| crystal | symmetry | system | method | result | lab value |
|---|---|---|---|---|---|
| brucite-type H2NiO2 | - | at 2 GPa | B3LYP | highest spin moment of any atom 1.684 μB | H2NiO2 (beta, brucite type, P-3m1) at ambient pressure: ordered moment 2 μB (powder, for Ni, neutron diffraction) |
| YAl3N4 | P3m1 | - | r²SCAN | hole eff. mass (directional harmonic avg.) 0.822 m0 | - |